According to r2SCANh, orthorhombic gallium antimonate [Cmmm, orthorhombic] has a theoretical band gap of 3.00 eV.
According to r2SCAN, SmAgIn2 [I4/mmm] has an energy of formation of -0.50 eV/atom.
According to r2SCAN, tetragonal AlY5S4 [I4/m, tetragonal] has a density of 4.44 g/cm³, an energy above competing phases of 31 meV/atom, a cohesive energy of 5.48 eV/atom and a states at Fermi level of 0.29 per eV per atom.
According to r2SCAN, InGaN2 [Pmc21] has a net moment of 0.00 μB/atom.
At the r2SCAN+rVV10 level, a (11-28)-oriented hexagonal Ca3SbBO3 surface [P63/mmc, hexagonal] shows a surface energy of 1.04 J/m2.
According to r2SCAN, orthorhombic Co6Ge2B [Amm2, orthorhombic] has a net moment of 0.00 μB/atom.
According to r2SCAN, orthorhombic tin dioxide [Fdd2, orthorhombic] has an energy of formation of -1.34 eV/atom. Measurements on SnO2 (P42/mnm) find a formation enthalpy of -590 kJ/mol.
At the r2SCAN level, C49-titanium disilicide shows a product of λ and the phonons' mean square energy in r2SCAN, with any correction for spin-orbit coupling of 276 meV² and a logarithmic mean energy of the phonons that couple of 32.2 meV.
At the r2SCAN level, ErVO3 [Pnma] shows a bulk modulus of 206 GPa.
According to HSE06+D3, orthorhombic cesium nitrate [Pmmn, orthorhombic] has a volume of 17.4 Å³/atom. In the lab, CsNO3 (P31) shows a volume of 18.00 Å³/atom (diffraction).
According to an independent-particle absorption spectrum (r2SCAN, shifted to HSE06's gap), rutile titanium dioxide has a theoretical height of the onset of absorption above the band gap of 0.49 eV, a birefringence at 589 nm of 0.211 and a refractive index at 589 nm of 2.56. In experiments on it, the size of the birefringence is 0.287 (rutile, at 589 nm) and the refractive index is 2.71 (rutile, pigment).
At the r2SCAN+rVV10 level, orthorhombic AlZn2O2N [Cmc21, orthorhombic] shows an energy of formation of -1.73 eV/atom.
According to Boltzmann equation in r2SCAN+U, trigonal Ni2MgF6 [P-31m, trigonal] (remark: without scattering by spins) has a ratio of the lattice thermal conductivity in r2SCAN+U at 300 K in the best direction to that in the worst of 1.24, a lattice thermal conductivity in r2SCAN+U at 300 K in the worst direction of 9.64 W/(m K) and a mean lattice thermal conductivity at 300 K by the Boltzmann equation in r2SCAN+U of 11.17 W/(m K).
At the r2SCAN+U level, a (001)-oriented tetragonal MnZn3S4 surface [I-42m, tetragonal] shows a surface energy of 0.75 J/m2.
At the r2SCAN+rVV10, with independent particles level, hexagonal Sn4Rh6Ca [P-6m2, hexagonal] shows a film's extinction coefficient k at 365 nm of 2.26 and a film's refractive index n at 365 nm of 2.13.
According to DD-r2SCANH, monoclinic Al2Si2O7 [C2/c, monoclinic] has an excess of the least direct gap over the band gap by DD-r2SCANH of 0.00 eV.
At the r2SCAN level, a (001)-oriented orthorhombic WErC2 surface [Pnma, orthorhombic] shows a work function of 4.57 eV.
At the r2SCAN+rVV10 level, orthorhombic GaPd2Te [Pmmn, orthorhombic] shows an energy of formation of -0.43 eV/atom.
According to HSE06, Li2CeAs2 [P-3m1] has a theoretical least direct gap of 1.60 eV.
According to r2SCAN's bands fitted to HSE06's (with spin-orbit coupling), rhombohedral Zn4Se3S [R3m, rhombohedral] has a band gap of the bands used, in HSE06 with spin-orbit coupling of 2.40 eV.
At the r2SCAN+U with the gap of HSE06, with independent particles level, trigonal BaGeTeO6 [P312, trigonal] shows a film's extinction coefficient k at 193 nm of 0.42 and a film's refractive index n at 193 nm of 2.17.
According to r2SCAN, a (310)-oriented tetragonal BeTa2 surface [I4/mcm, tetragonal] has a work function of 4.18 eV.
According to r2SCAN, dolomite-type MgSnB2O6 has a lattice thermal conductivity along a at 300 K by the Boltzmann equation in r2SCAN of 17.65 W/(m K), a lattice thermal conductivity along b at 300 K by the Boltzmann equation in r2SCAN of 17.65 W/(m K), a lattice thermal conductivity along c at 300 K by the Boltzmann equation in r2SCAN of 12.16 W/(m K), a free path beyond which half of the heat is carried at 300 K by the Boltzmann equation in r2SCAN of 58.6 nm, a mean lattice thermal conductivity with one isotope of each element at 300 K by the Boltzmann equation in r2SCAN of 16.56 W/(m K) and a share of the heat-carrying phonons' scattering that is by four-phonon collisions at 300 K by the Boltzmann equation in r2SCAN of 3.1 %.
According to HSE06, trigonal SnZrSe4 [P-3m1, trigonal] has a volume of 28.7 Å³/atom.